Compound & Symmetry & System & Theory & Remark & Result & experiment \\
\hline
Al2CaS4 & I422 & - & HSEsol & - & calculated min. direct gap 4.651 eV & Al2CaS4 (Fddd): band gap 4.83 eV (single crystal, 13 K, optical absorption) \\
C2H4N2Se2 & P21/c & under an applied pressure of 1 GPa & DD-r2SCANH & - & calculated min. direct gap 3.474 eV & - \\
SiO2 & Ama2 & under an applied pressure of 12 GPa & hybrid DFT (HSE06) & - & calculated min. direct gap 8.477 eV & SiO2 (P42/mnm) at ambient pressure: optical gap 8.75 eV (single crystal, 290 K, optical absorption threshold) \\
C6H8FNSe2 & P41 & - & HSE06+D3 & - & calculated min. direct gap 3.914 eV & - \\
tetragonal WBaO4 & - & +2.25% [001]/[110] shear strain & optB88-vdW & - & calculated min. direct gap 4.747 eV & - \\
Cd3BeTe3S & R3m & - & DFT (LDA) & - & calculated min. direct gap 0.861 eV & - \\
KO & Cmce & +1.5% uniaxial strain along [100], other dimensions held & hybrid DFT (HSE06) & - & calculated min. direct gap 4.052 eV; hole effective mass (harmonic mean over directions) 4.056 m0; E_strain 0.664 meV atom⁻¹; applied uniaxial stress (σ > 0 for tension) 1.022 GPa & - \\
ordered Hg0.75Mg0.25S & Amm2 & +1.2% [001]/[010] shear strain & DFT (PBEsol) & doubtful: the gap is so narrow that the bands may be crossed or inverted & calculated min. direct gap 0.081 eV & - \\
C5H4N2O3S2 & P-1 & at 1 GPa & HSE12s & - & calculated min. direct gap 3.179 eV & - \\
TaOBr3 & Aem2 & - & rev-vdW-DF2 & - & calculated min. direct gap 2.276 eV & - \\
GeSb6S10 & R-3m & at 1.5 GPa & hybrid DFT (HSE06) & - & calculated min. direct gap 0.608 eV & - \\
LiN3 & R-3m & +2.25% [0001]/[1-100] shear strain & GW (G0W0@r2SCAN) & - & calculated min. direct gap 7.766 eV & - \\
Mg2Cd2HgTe5 & Cm & +2% biaxial strain in the (001) plane & DFT (LDA) & - & calculated min. direct gap 0.782 eV & - \\
Sc2In2GaN5 & R3m & at 20 GPa & AM05 & - & calculated min. direct gap 2.343 eV & - \\
CH3SiNO & Pnma & under an applied pressure of 2 GPa & DD-r2SCANH & - & calculated min. direct gap 9.014 eV & - \\
SnHfCd2Cu4S8 & Amm2 & +1.6% strain along the [100] axis, no transverse cell relaxation & DFT (PBEsol) & - & calculated min. direct gap 0.305 eV & - \\
Ga2GeO5 & C2/c & - & DFT (r2SCAN) & - & calculated min. direct gap 2.311 eV & - \\
C40 MoSi2 & - & uniaxially strained by +3% along [0001] & hybrid DFT (HSE06) & - & calculated min. direct gap 1.175 eV; E_strain 13.47 meV atom⁻¹; applied uniaxial stress (σ > 0 for tension) 10.67 GPa & - \\
double perovskite UMgBa2O6 & - & - & hybrid DFT (HSE06) & - & calculated min. direct gap 3.962 eV & - \\
Al2Ga6Se5S3 & P3m1 & under an applied pressure of 1 GPa & CAM-B3LYP & - & calculated min. direct gap 4.931 eV & - \\
Cd3GeS3Te & Amm2 & - & HLE17 & - & calculated min. direct gap 2.043 eV & - \\
AlAgSe2 & Ama2 & - & hybrid DFT (HSE06) & - & calculated min. direct gap 0.565 eV & AlAgSe2 (chalcopyrite, I-42d): band gap 2.55 eV \\
Rn & P63/mmc & - & DD-r2SCANH & - & calculated min. direct gap 8.275 eV & - \\
CaK2H4 & I4/mmm & - & HSE06@PBE & - & calculated min. direct gap 4.731 eV & - \\